DFT results

Si4CGe3 (Amm2, orthorhombic), -1.6% uniaxial strain along [010] by PET-OMat-S (machine-learned potential) => atomic volume 18.4 Å³/atom
InGaSb2 (P3m1), +2% biaxial strain in the (0001) plane, other dimensions held by PBE+D3 => E_strained − E_unstrained 8.131 meV atom⁻¹, direction-averaged in-plane stress σip (positive for tension) 1.946 GPa
Nb3ZrCN3 (Pm), -2.4% biaxial strain in the (001) plane by PBEsol => atomic volume 10.5 Å³/atom
Sn2GeSeTe2 (P3m1, trigonal) by LDA (remark: without LO-TO splitting) => highest phonon wavenumber at q = 0 (without LO–TO splitting) 164 cm^-1
CdSn5Se6 (Cmm2) by r2SCAN (remark: doubtful: it includes the strain energy of another functional's geometry) => enthalpy of formation -0.29 eV atom⁻¹
In3GaTe2Se2 (F222, orthorhombic), +2% uniaxial strain along [001], other dimensions held by PBEsol => E_strained − E_unstrained 1.194 meV atom⁻¹, longitudinal stress in uniaxial tension (+) or compression (−) 0.902 GPa
scandium yttrium aluminum oxide (ScYAl2O6) (R3, rhombohedral) by MACE-MPA-0 (machine-learned potential) => enthalpy of formation -3.39 eV atom⁻¹
Cs2Ge2Br3I3 (Pmmm, orthorhombic) by HSE06@PBE => calculated lowest direct band-gap energy E_dir 1.117 eV
willemite-II Si3N4 by LDA => calculated lowest direct band-gap energy E_dir 4.195 eV; vs measured: Si3N4 (γ, spinel, Fd-3m): band gap 5.05 eV (direct)
Cd2AsCl (P3m1, trigonal) by PBEsol (remark: without LO-TO splitting) => highest phonon wavenumber at q = 0 (without LO–TO splitting) 210 cm^-1
Ba2PSbSe6 (Fm-3m) by LDA => atomic volume 26.4 Å³/atom
barium calcium magnesium oxide (BaCaMg2O4) (P4/mmm, tetragonal) by MACE-MPA-0 (machine-learned potential) => K0 88 GPa
Al4PAs3 (P-4m2) by PET-MAD-S 1.6 (machine-learned potential) => K0 70 GPa
iridium cobalt silicide (IrCoSi2) (P21, monoclinic), +2% uniaxial strain along [100] by PBEsol => E_strained − E_unstrained 2.820 meV atom⁻¹, longitudinal stress in uniaxial tension (+) or compression (−) 3.703 GPa
indium sulfide (In2S3) (R-3c, rhombohedral) by BLYP => calculated band gap 0.00 eV; vs measured: In2S3 (β, I41/amd): band gap 2.0 eV
hafnium zirconium titanium nitride (Hf2ZrTi2N5) (R3m, rhombohedral) by PET-OMat-S (machine-learned potential) => single-crystal elastic constant C44 166.7 GPa, Poisson's ratio νH in the Hill approximation 0.259, polycrystalline longitudinal sound velocity 6.911 km/s, S-wave velocity of the polycrystalline material 3.941 km/s, Debye characteristic temperature from elastic data 587.1 K
Co-Ni compound CoNi (Pm-3m, cubic) by AM05 => enthalpy of formation 0.17 eV atom⁻¹
AlBNAs (P-6m2) by PET-OMat-S+D3(BJ) (machine-learned potential) => lowest q = 0 optical phonon frequency ν_opt (minus sign if imaginary) -131.4 cm^-1
LiCaAuAl (F-43m) by SevenNet-l3i5 (machine-learned potential) => atomic volume 19.0 Å³/atom
SnSi2O6 (C222) by r2SCAN => atomic volume 16.1 Å³/atom
L12 ScGa3 by vdW-DF-C09 => calculated band gap 0.00 eV; vs measured: band gap 0 eV (a metal, no gap)
zinc blende GaAs (F-43m, cubic), -2% uniaxial strain along [001] by WC => E_strained − E_unstrained 2.196 meV atom⁻¹, longitudinal stress in uniaxial tension (+) or compression (−) -1.495 GPa
GeBi2Te4, sheet by PBEsol (remark: doubtful) => valence band maximum below the vacuum level 4.65 eV
Cu3NbS2O2 (Cmm2, orthorhombic) by PBEsol => mh* (harmonic average over directions) 1.277 mₑ
Co-Cu compound Co3Cu4 (R-3m, rhombohedral), +1% biaxial strain in the (0001) plane by PBEsol => out-of-plane strain ε⊥ for the (0001) orientation -0.609 %
1T-PtSe2 (P-3m1), -2.25% biaxial strain in the (0001) plane by PBE+D3(BJ) (remark: without LO-TO splitting) => highest phonon wavenumber at q = 0 (without LO–TO splitting) 221 cm^-1
RuCoNi2Si8 (R-3m), +3.6% biaxial strain in the (11-20) plane by PBE => c-axis length 39.69 Å, density 4.934 g cm⁻³, average distance from each atom to its closest neighbor 2.367 Å, shortest Si nearest-neighbour distance 2.337 Å, maximum distance from Si to its first-shell neighbors 3.193 Å, out-of-plane strain ε⊥ for the (11-20) orientation -3.850 %
zirconium tin oxide (ZrSn3O8) (P2, monoclinic) by PBE => enthalpy of formation -2.07 eV atom⁻¹
lead zirconium titanium oxide (Pb3ZrTi2O9) (P4mm, tetragonal), +1% biaxial strain in the (001) plane by rSCAN => calculated band gap 1.95 eV
simple cubic Sn by AM05 (remark: doubtful) => density of electronic states g(E) within roughly 0.2 eV on either side of the Fermi level 0.570 states/eV per atom, average Fermi velocity 13.48 10⁵ m/s
LuCrAsS (P4/nmm, tetragonal) by PBE => net magnetization 0.00 μB/atom
Ta2NbC3 (P-6) by PW91 => density of electronic states g(E) within roughly 0.2 eV on either side of the Fermi level 0.666 states/eV per atom